Simulation summary

Task: estimate the r²SCAN result for tetragonal Pt2TaW(112) (space group I-4m2, No. 119).
Answer: work function 4.96 eV

Q: What does r2SCAN+rVV10 give for RaSe3S4 (space group P3)?
A: The formation energy is -0.55 eV/atom.

Q: What does r²SCAN give for orthorhombic AlNbPt(021) (space group Cmcm, No. 63)?
A: The surface energy is 2.27 J/m2.

Q: What does r²SCAN give for UZr2C3 (space group P-3m1)?
A: The formation energy is -0.76 eV/atom.

Q: What does GGA-PBEsol give for hexagonal PtSn?
A: The bulk modulus is 148 GPa.

Task: estimate the r²SCAN result for Fe4Co (space group I4/mmm).
Answer: mean energy of a set of vacancies 2.11 eV

Task: estimate the r²SCAN result for WMn3B4 (space group Pm).
Answer: shear modulus 188 GPa and Young's modulus 452 GPa

Q: What does GGA-PBEsol give for NaTi3Ru2IrAlBi (space group I-4m2)?
A: The volume is 17.7 Å³/atom.

Q: What does DD-r2SCANH with spin-orbit coupling give for BaMgTe2 (space group R-3m)?
A: The excess of the least direct gap over the band gap by DD-r2SCANH is 0.64 eV.

Q: What does r²SCAN give for tetragonal ordered Zr0.8Ti0.2N (space group I4/m, No. 87)?
A: The bulk modulus is 263 GPa.

Task: estimate the HSE06 result for Li3BiZn2O6 (space group C2/m).
Answer: net magnetic moment 0.00 μB/atom

Task: estimate the r2SCAN+rVV10 result for rhombohedral Cl6Cu2Re (space group R-3, No. 148).
Answer: shear modulus 12 GPa and Young's modulus 31 GPa

Q: What does r2SCANh give for tetragonal B2BeO4 (space group I-4, No. 82)?
A: The computed least direct gap is 8.90 eV, the density is 3.27 g/cm³ and the energy above competing phases is 63 meV/atom.

Task: estimate the r2SCAN+U, scaled to measurement result for tetragonal MgO6Sr2Te.
Answer: energy of Mn²⁺'s emission from r2SCAN+U 1.99 eV

Task: estimate the r²SCAN result for Ba4Sc2Hf2O11 (space group Ima2).
Answer: density 6.61 g/cm³, energy above competing phases 42 meV/atom and cohesive energy 6.68 eV/atom

Q: What does r²SCAN give for orthorhombic Ir2K6O9 (space group Pmmn, No. 59)?
A: The volume is 17.6 Å³/atom.

Task: estimate the r2SCAN+rVV10 result for the (10-1) surface of Cs2AuH2 (space group P21/m).
Answer: surface energy 0.21 J/m2

Q: What does r2SCAN+D4 give for monoclinic Ge2H2Si5 (space group Cm, No. 8)?
A: The bulk modulus is 24 GPa.

Q: What does r2SCAN+rVV10 give for monoclinic N4O4 (space group P21/c, No. 14)?
A: The shear modulus is 3 GPa and the Young's modulus is 7 GPa.

Q: What does the study of doping limits (r2SCAN, against HSE06's band edges) give for rhombohedral ordered RuGe0.75Si0.25 (space group R3, No. 146)?
A: The p-type doping limit above the valence-band top is -1.19 eV and the n-type doping limit below the conduction-band bottom is -0.03 eV.

Task: estimate the r2SCAN+rVV10 result for the (131) surface of BiMnSbS4 (space group Cmc21).
Answer: surface energy 0.49 J/m2

Task: estimate the r2SCAN+D4 result for hexagonal Bi2P3Ta4 (space group P63/mmc, No. 194).
Answer: density 11.63 g/cm³, energy above competing phases 151 meV/atom and states at Fermi level 0.40 per eV per atom

Task: estimate the r²SCAN result for monoclinic ordered In0.5Ga1.5O3 (space group Cm, No. 8).
Answer: hole self-trapping energy 0.67 eV and depth of the self-trapped hole's level 1.74 eV

Task: estimate the r²SCAN result for triclinic AsCu2Li4S8Sb(010) (space group P1, No. 1).
Answer: surface energy 0.25 J/m2

Q: What does r²SCAN give for monoclinic CuN21Ti27 (space group Cm, No. 8)?
A: The volume is 10.6 Å³/atom.

Q: What does r²SCAN give for cubic Cd3Ge3O12Sc2 (space group Ia-3d, No. 230)?
A: The volume is 12.1 Å³/atom.
Experimentally, it has a volume of 12.08 Å³/atom (diffraction).

Q: What does r2SCANh give for monoclinic Ag23As7BGaS32 (space group Cm, No. 8)?
A: The volume is 22.0 Å³/atom.

Q: What does r²SCAN give for rhombohedral Ba3Lu4O9(10-17) (space group R3, No. 146)?
A: The surface energy is 1.11 J/m2.

Task: estimate the r²SCAN result for trigonal HfNSc3 (space group P3m1, No. 156).
Answer: density 5.64 g/cm³, energy above competing phases 68 meV/atom, cohesive energy 5.46 eV/atom and states at Fermi level 0.52 per eV per atom

Q: What does r²SCAN give for monoclinic Cu2Ir13O30 (space group Pm, No. 6)?
A: The bulk modulus is 159 GPa.

Q: What does r²SCAN give for orthorhombic CaLaPd2 (space group Pmc21, No. 26)?
A: The shear modulus is 22 GPa and the Young's modulus is 59 GPa.

Q: What does r²SCAN give for monoclinic La3Pd4Zn7(001) (space group C2/m, No. 12)?
A: The work function is 3.72 eV.